First-principles data

Within r2SCAN meta-GGA, monoclinic ordered Sn0.6Si0.4 in Cm (-3% biaxial strain in the (001) plane) is found to have a longest Sn–X distance (X = first-shell neighbor) of 2.826 Å and an out-of-plane strain normal to (001) of 2.100 %.

ZrGeSi4N8 in Pm (-2.4% biaxial strain in the (001) plane) was studied in PBE0@PBE, where its calculated min. direct gap equals 4.410 eV.

Experiment gives unstrained GaAs (F-43m) a highest zone-centre phonon of 268.2 cm⁻¹ (far-infrared ellipsometry). Within DFT-LDA, gallium(III) arsenide (-0.8% uniaxial strain along [110]) (remark: without LO-TO splitting) is found to have a highest-frequency Γ mode without LO–TO splitting of 274 cm⁻¹.

Within DFT (PBE), cubic LiCaGa2 in F-43m (on the lattice of LiCaPb2) is found to have a N(E) within ~0.2 eV of E_F of 0.737 states/eV per atom and a mean Fermi velocity ⟨v_F⟩ of 5.577 10⁵ m/s.

Within LAK, an isolated sheet of ordered In0.5Ga0.5Se is found to have a calculated energy gap of 1.9 eV.

Within DFT (PBE), TaWSi4 in C2/m (+3% uniaxial strain along [100]) is found to have a longest Si–X distance (X = first-shell neighbor) of 2.750 Å and a mean transverse strain ε_trans of -0.539 %.

Within DFT (PBE), InGaAs2 in R-3m is found to have a N(E) within ~0.2 eV of E_F of 0.574 states/eV per atom and a mean Fermi velocity ⟨v_F⟩ of 7.686 10⁵ m/s.

Within DFT-LDA, TiCo6Ge3Si3 in P-6m2 (at 6 GPa) is found to have a magnetic moment per atom of 0.0 μB per atom.

tetragonal barium triselenide in P-421m (-1.5% uniaxial strain along [100]) was studied in DFT (PBEsol), where its lowest zone-center optical phonon frequency (negative if imaginary) equals 59.35 cm⁻¹.

Within optB88-vdW, PtTiSi in F-43m (remark: doubtful: it includes the strain energy of another functional's geometry) is found to have a ΔH_f of -0.6 eV atom⁻¹.

Within DFT (PBE), YNdO3 in P3m1 (at 4 GPa) (remark: doubtful: the run may have ended in a false, metastable or unconverged electronic or spin state) is found to have a calculated energy gap of 0.5 eV.

rhombohedral Rb2SeCl3I3 in R3m was studied in HSE06@PBE, where its calculated min. direct gap equals 2.308 eV.

Within PET-OMat-S (machine-learned potential), monoclinic Ge8Si7C in Cm (-1.6% uniaxial strain along [001]) is found to have an average volume per atom of 20 A^3/atom.

LiAu3 in I4/mmm (+2.25% biaxial strain in the (001) plane, other dimensions held) was studied in PET-MAD-S 1.6 (machine-learned potential), where its E(ε) − E(0) equals 9.336 meV atom⁻¹ and its mean biaxial stress (tension positive) equals 3.838 GPa.

Within revTPSS, HfWTi2Si4 in Pm is found to have a N(E) within ~0.2 eV of E_F of 0.543 states/eV per atom.

trigonal Ga6AsN5 in P31m (-1.2% biaxial strain in the (0001) plane) was studied in MACE-MPA-0+D3(BJ) (machine-learned potential), where its average volume per atom equals 13 A^3/atom.

tetragonal ordered In0.25Ga0.25Al0.5N in I-4 was studied in DFT (PBEsol), where its calculated energy gap equals 2.4 eV.

cubic Ga4PN3 in P-43m (-1% biaxial strain in the (111) plane) was studied in PET-OMAD-S (machine-learned potential), where its E(ε) − E(0) equals 2.631 meV atom⁻¹ and its mean biaxial stress (tension positive) equals -3.220 GPa.

Within revPBE, orthorhombic WMo2 in Fmmm (+1.2% shear strain between [100] and [001]) is found to have a N(E) within ~0.2 eV of E_F of 0.582 states/eV per atom, a mean Fermi velocity ⟨v_F⟩ of 7.006 10⁵ m/s, an E(ε) − E(0) of 0.856 meV atom⁻¹ and a shear stress σ_s of 1.404 GPa.

Within DFT (PBEsol), HfPbGe2 in P-4m2 is found to have a volumetric mass density of 7.393 g/cm^3, an average nearest-neighbor distance of 2.655 Å, an a-axis lattice constant of 4.425 Å, a lattice parameter c of 6.091 Å and an average distance from the Hf site to its 4 nearest neighbors of 2.622 Å.

cubic NiPdSi in F-43m was studied in DFT (PBE), where its average volume per atom equals 14 A^3/atom.

Within vdW-DF-C09, tetragonal NiAg2Cu4 in I4mm (-1.5% biaxial strain in the (001) plane) is found to have a N(E) within ~0.2 eV of E_F of 0.347 states/eV per atom.

orthorhombic ordered In0.2Ga0.8Sb in Imm2 was studied in SevenNet-l3i5 (machine-learned potential), where its compression modulus equals 27 GPa.

orthorhombic Ti8CN3 in C222 (+2.4% biaxial strain in the (001) plane) was studied in GFN1-xTB (tight binding), where its E(ε) − E(0) equals 11.88 meV atom⁻¹ and its mean biaxial stress (tension positive) equals 6.103 GPa.